| Crystal | Symmetry | Case | Functional | Remark | Result | experiment |
|---|---|---|---|---|---|---|
| ZnHg2CdTe4 | No. 25 | - | DFT (PBEsol) | - | formation energy per atom -0.2 eV/atom | - |
| zinc-blende silicon carbide | - | -2% biaxial strain in the (001) plane | MS2 | - | average volume per atom 10 Å³/atom | unstrained SiC (F-43m): volume 10.35 Å³/atom (diffraction) |
| rock-salt lead telluride | No. 225 | - | DFT (PBE) | - | VRH shear modulus G 23.98 GPa; aggregate Young's modulus Y (VRH) 59.56 GPa; elastic stiffness coefficient c11 104.2 GPa; elastic stiffness coefficient c12 5.55 GPa; elastic stiffness coefficient c44 14.11 GPa | shear modulus 22.6 GPa, Young's modulus 54.1 GPa (300 K, from measured sound speeds, ultrasonic pulse-echo), C11 105.3 GPa (rock salt, 300 K), C12 7.64 GPa (single crystal, 303.2 K), C44 13 GPa (altaite, 298 K) |
| HfNb2CN2 | P3m1 | - | PET-OMAD-S (machine-learned potential) | - | lowest optical-branch frequency at the BZ center (negative for an imaginary mode) 112.3 cm^-1 | - |
| zinc-blende SiGe | F-43m | -2.25% biaxial strain in the (001) plane | WC | - | average volume per atom 21 Å³/atom | - |
| rock-salt cadmium telluride | No. 225 | - | DFT-LDA | - | N(E) within ~0.2 eV of EF 0.445 states/eV per atom; Fermi-surface average of vF 6.109 10⁵ m/s | - |
| NbRu | P4/mmm | - | DFT (PBE) | doubtful: it includes the strain energy of another functional's geometry | formation energy per atom -0.2 eV/atom | - |
| Ta3WSi2Ge2 | No. 6 | - | SevenNet-0 (machine-learned potential) | doubtful: it relaxed to a cell whose proportions differ from the given one's by over 8% | lowest optical-branch frequency at the BZ center (negative for an imaginary mode) 70.29 cm^-1 | - |
| Al2GaYN4 | No. 47 | on the lattice of YScAl2N4 | DFT (PBE) | - | computed energy band gap 1.5 eV | - |
| Rb3Au3Sb2 | R-3m | - | RPBE | doubtful | CBM effective mass 0.39 m0 | - |
| CaHgF3 | R3c | - | DFT (PBEsol) | - | density 6.019 g/cm3; mean NN distance 2.298 angstrom; cell length a 6.098 angstrom; c-axis lattice parameter 15.30 angstrom; d_avg (F site to first-shell neighbours) 2.244 angstrom | - |
| Al4Te2SeS | No. 156 | at 2 GPa | PBE+D3(BJ) | - | average volume per atom 25 Å³/atom | - |
| ReMoS2Te2 | No. 156 | -0.8% uniaxial strain along [0001] | vdW-DF2 | - | N(E) within ~0.2 eV of EF 0.453 states/eV per atom | - |
| ZrHfS3Se | No. 156 | - | MACE-MPA-0+D3(BJ) (machine-learned potential) | - | lowest optical-branch frequency at the BZ center (negative for an imaginary mode) 23.26 cm^-1 | - |
| barium iron niobate | No. 123 | +3% biaxial strain in the (001) plane, other dimensions held | DFT (PBEsol) | not the ground state | total magnetic moment per atom 0.4 μB per atom | - |
| Ca3SeTe2 | No. 187 | - | DFT (PBEsol) | - | lowest optical-branch frequency at the BZ center (negative for an imaginary mode) 59.79 cm^-1 | - |